First-principles data

U3RuRh2Sn3 (P-6) by DFT-r2SCAN => electronic density of states near the Fermi level (within about 0.2 eV) 0.912 states/eV per atom, spin polarization ratio near the Fermi energy 58.07 %, largest local spin magnetic moment μ_spin 2.129 μB
HgZnSSe (P6₃mc) by vdW-DF-C09 => volume 24.4 A^3/atom
ordered Sr₁.₅Ca₁.₅Sn₅ (C2) by OFR2 => electronic density of states near the Fermi level (within about 0.4 eV) 0.397 states/eV per atom
AlGeSb (P3̄m1) by PET-MAD-S 1.6 (machine-learned potential) => lowest zone-centre optic mode frequency (negative when imaginary) 44.77 1/cm
Zr3TiSe8 (P-43m) by DFT (LDA) => volume 22.6 A^3/atom
C₁₈H₁₆N₄O₂ (P1̄), at 6 GPa by r²SCAN+D3(BJ) => volume 7.2 A^3/atom; vs measured: C18H16N4O2 (P-1) at ambient pressure: volume = 9.43 Å³/atom (293 K, diffraction)
N-Nb₂O₅ (C2/m), -1.2% biaxial strain in the (001) plane by DFT-HSE06 => calculated electronic band gap 3.28 eV; vs measured: unstrained Nb2O5 (phase not stated): band gap = 3.4 eV (approximate)
Mg2As2O7 (C2/m), on the lattice of Mg2Ta2O7 by TPSS => 50th-percentile optical transition energy 9.391 eV
TiCo₄Ir₃ (I4/mmm), at 9 GPa by DFT-PBEsol (remark: doubtful: it relaxed to a cell whose proportions differ from the given one's by over 8%) => calculated electronic band gap 0.00 eV
VWTa2C4 (R-3m) by PBEsol+DMFT => calculated electronic band gap 0.00 eV
orthorhombic Cr₃C₂, at 1.5 GPa by DFT-PBEsol => electronic density of states near the Fermi level (within about 0.4 eV) 0.678 states/eV per atom
orthorhombic tridymite (SiO2) (C2221), +1% uniaxial strain along [100] by MS-B86bl => strain energy per atom 0.157 meV per atom, uniaxial stress σ (positive in tension) 0.633 GPa